HSE06@PBE predicts that a 2D sheet of 2H-tin disulfide [P-3m1, no. 164] (2 layers thick) has a CBM depth below vacuum of 5.0 eV. In experiments on SnS2 (P-3m1), the electron affinity is 4.16 eV (single crystal, 300 K, slight surface contamination, possible band bending, XPS and IPES).
PBE gives the (11-20) surface of VMoN2 [P63/mmc] (5.6 Å film) a mean density of states in a window of roughly ±0.2 eV centred on EF of 0.857 states/eV per atom.
PBE predicts that a (111) film of Mo (about 13 Å thick, with In for the outermost Mo) has a mean density of states in a window of roughly ±0.2 eV centred on EF of 0.914 states/eV per atom.
PET-OMat-S (machine-learned potential) predicts that a 2D sheet of ordered Sn0.5Ge0.5Se2 has a formation enthalpy of -0.2 eV per atom.
LDA predicts that Sc2In [P63/mmc] has a mean density of states in a window of roughly ±0.2 eV centred on EF of 1.373 states/eV per atom.
rVV10 gives a (010)-oriented ordered Zr0.5Ti0.5Si surface [P2_1/m, no. 11] (7.4 Å thick) a work function Φ of 3.9 eV.
optB88-vdW gives V(P)^{0} (next to 3 Nb and 3 Ta) in TaNb2P3 [P-6m2, no. 187] (24-atom host supercell) a mean density of states in a window of roughly ±0.4 eV centred on EF of 0.428 states/eV per atom.
r2SCAN predicts that HfWO5 [Pm, no. 6] has a volume of 13 Å^3/atom.
r2SCAN predicts that a (001)-oriented MoFe2B4 surface [Immm, no. 71] (18.8 Å thick) (remark: doubtful) has a work function Φ of 4.4 eV.
PBE predicts that F(i)^{0} in ordered Sn0.375Ge0.625 [R3m, no. 160] (in the germanium-rich limit, using a cell of 32 atoms) (remark: doubtful: it includes the strain energy of another functional's geometry) has a defect formation energy of -2.1 eV.
HSE06+D3(BJ) gives the (11-20) surface of MgZnO2 [P3m1] (4.9 Å film) an E_vac − E_VBM of 6.8 eV.
PBE0@PBE predicts that a (100)-oriented BAl2P2As surface [Imm2, no. 44] (5.5 Å thick) has a calculated VBM–CBM gap of 1.6 eV.
r2SCAN predicts that epsilon-Fe2N-type ditungsten carbide has a unit-cell parameter a of 5.235 angstrom and a lattice constant c of 4.748 angstrom. In the lab, it shows a = 5.19, c = 4.724 Å (ε-Fe2N type, powder, neutron diffraction).
PBEsol predicts that Zn(Na)^{0} in Na2ZnS2 [Ibam, no. 72] (pure-element reservoirs, 30-atom supercell) (remark: doubtful: it includes the strain energy of another functional's geometry) has a defect formation energy of 3.0 eV.
HSE06@PBE predicts that a (11-20)-oriented 3R-silver aluminate surface (7.2 Å thick) has an E_vac − E_VBM of 6.1 eV.
PBEsol gives a (001)-oriented cotunnite-type zirconia surface (12.9 Å thick) a nearest-neighbor distance averaged over all atoms of 2.081 angstrom, a geometric slab thickness excluding atomic radii of 13.02 angstrom and a closest atom–atom distance of 1.989 angstrom.
AM05 predicts that Cs4CaPbSn2Br12 [I4/mmm, no. 139] has an electron effective mass of 0.21 m_e.
PBE predicts that V(As)^{0} (next to 1 Ga and 3 In) in ordered In0.75Ga0.25P0.5As0.5 [Pm, no. 6] (pure-element reservoirs, 32-atom supercell) (remark: doubtful: it includes the strain energy of another functional's geometry) has a defect formation energy of 1.4 eV.
PBE+D3(BJ) predicts that V(As)^{0} in As2Si3O9 [P6_3/m, no. 176] (pure-element reservoirs, 28-atom supercell) (remark: doubtful) has a defect formation energy of 8.1 eV.
LDA gives Pb substituting for Ge in Ca4GeN4 [P21/c] (1 in 4) a calculated largest Eg near the Fermi energy of 1.315 eV and a calculated E_LUMO − E_HOMO of 1.315 eV.
r2SCAN predicts that a sheet of SnSSe [P3m1] (2 layers) has an E_vac − E_VBM of 6.3 eV.
r2SCAN predicts that Ca(Sc) in Y3Sc2InN6 [P2/m, no. 10] (1 out of 4) has a unit-cell parameter a of 5.852 angstrom, a cell length b of 3.383 angstrom, a lattice constant c of 8.270 angstrom, a ⟨dNN⟩ (dopant site, 6-fold coordination) of 2.478 angstrom and a change in average atomic volume of 2.101 %.
LDA predicts that a (110)-oriented gallium antimonide-I surface (8.8 Å thick) has a CBM depth below vacuum of 4.3 eV. In experiments on it, the electron affinity is 4.06 eV (single crystal, (110) face, photoelectric threshold minus gap).
SCAN predicts that Pb(Cu) in CaCuP [P6_3/mmc, no. 194] (1 out of 8) (remark: doubtful: it includes the strain energy of another functional's geometry) has a ΔE_sub of 2.7 eV.
LDA predicts that MnInV2O8 [C2/m, no. 12] has a largest atomic spin magnetic moment of 3.322 Bohr magnetons.
PBE gives a neutral B vacancy (site 2 of 2) in MgScB4 [Pmmm] (24-atom cell) a mean density of states in a window of roughly ±0.4 eV centred on EF of 0.257 states/eV per atom.
PBE+D3(BJ) gives a 2D sheet of tungsten disulfide [P6_3/mmc, no. 194] (thickness 1 layer) a CBM depth below vacuum of 3.8 eV. When WS2 (R3m) is measured, the electron affinity is 3.62 eV (film, 1 layer, inverse photoemission with UPS).
PBE predicts that a (0001)-oriented trigonal tellurium surface [P3_121, no. 152] (7.9 Å thick) has an E_surf of 0.6 J/m^2.
PBEsol gives a (110)-oriented tantalum surface [Im-3m, no. 229] (7.0 Å thick) an E_surf of 2.6 J/m^2. Measurements on Ta (Im-3m) find a mean surface energy of 2.5 J/m² (solid-vapor, at the melting point).
PBEsol gives the (100) surface of monoclinic InGaO3 [C2/m] (6.4 Å film) an E_surf of 0.5 J/m^2.
PBE gives Mg(In) (site 1 of 2) in InGa2N3 [P3m1, no. 156] (1 out of 6) (remark: doubtful: it includes the strain energy of another functional's geometry) a ΔE_sub of -0.8 eV.
vdW-DF-cx gives VMo3Te4S4 [Pm, no. 6] (remark: doubtful: it includes the strain energy of another functional's geometry) a mixing enthalpy with respect to Pm VMo3Te8 and Pm VMo3S8 of -16.41 meV/atom.